Simulation summary

rock salt HfN in Fm-3m, #225, (110) face, 4.8 Å slab / DFT-LDA (remark: doubtful: it includes the strain energy of another functional's geometry) / γ_surf 3.5 J/m^2
In2NP in P3m1, #156, (11-20) face, 5.7 Å slab / DFT (PBEsol) / average nearest-neighbor distance ⟨dNN⟩ 2.211 Å / separation of the film's two opposite outermost atomic planes 4.669 Å / min. internuclear distance 2.067 Å
Al2CoMn in P4/mmm, #123 / r2SCAN meta-GGA / DOS near EF (about ±0.2 eV) 0.341 states/eV per atom / ⟨vF⟩ 4.904 10⁵ m/s / spin polarization near the Fermi level -1.78 % / maximum local spin moment 2.626 μB
PdNiSi2 in P21/m, neutral Pd vacancy, 32-atom cell / DFT (PBE) / DOS near EF (about ±0.4 eV) 0.329 states/eV per atom
kochkarite (Bi4PbTe7), neutral antisite lead on the bismuth sublattice (site 1 of 2), 36-atom supercell / PBE+D3(BJ) / average outward breathing displacement of the defect's nearest neighbours 0.045 Å / largest host-atom relaxation distance 0.047 Å
Ca2Si3C in R32, #155, neutral calcium vacancy (next to 2 C, 6 Ca and 12 Si), 24-atom supercell / r2SCAN meta-GGA / DOS near EF (about ±0.4 eV) 0.253 states/eV per atom
CuAl in P4/mmm, #123, iron dopant on a copper site, +1.5% (001) epitaxial strain, dopant fraction 1/16 / DFT (PBEsol) / energy of substitution -1.1 eV
orthorhombic NiTiSi, (100) face, 6.2 Å slab / PET-OMat-S (machine-learned potential) / γ_surf 2.5 J/m^2
Mo2W in Fmmm, #69, (001) face, 19.9 Å slab / DFT (PBEsol) / DOS near EF (about ±0.2 eV) 0.714 states/eV per atom
In4SeS3 in R3m, #160 / PBE+D3(BJ) / directional harmonic mean hole mass ⟨1/mh*⟩⁻¹ 0.193 m_0 / GH 16.04 GPa / Hill-averaged Young's modulus 40.71 GPa / elastic stiffness c11 71.71 GPa / elastic stiffness c12 23.58 GPa / elastic stiffness c13 14.49 GPa
clausthalite (PbSe) / DFT (PBE) / cell volume per atom 30 Å^3/atom; vs experimental value: volume = 28.45 Å³/atom (120 K, diffraction)
CrB-type NiB, neutral nitrogen interstitial, 24-atom supercell, B-rich conditions / DFT (PBEsol) / E_f 4.2 eV
CdI2-type SnSe2, iron dopant on a tin site, -1% (0001) epitaxial strain, dopant fraction 1/9 / rev-vdW-DF2 / a-axis length 3.803 Å / c-axis lattice parameter 5.799 Å / mean distance between the dopant and its 6 nearest neighbours 2.425 Å / per-atom volume change ΔV/V0 -5.836 %
NbTaLi2O6 in R3, #146 / MACE-MPA-0 (machine-learned potential) / ΔH_mix relative to LiNbO3 (R3c) and LiTaO3 (R3c) -5.430 meV atom⁻¹
Zr4CrN5 in Immm, (010) surface, 9.0 Å film / PET-OMat-S (machine-learned potential) / γ_surf 1.0 J/m^2
lonsdaleite Ge, (10-10) face, slab thickness 13.9 Å, H-passivated / DFT (PBEsol) / slab thickness between the outermost non-H nuclei 11.45 Å / minimum interatomic distance excluding H atoms 2.445 Å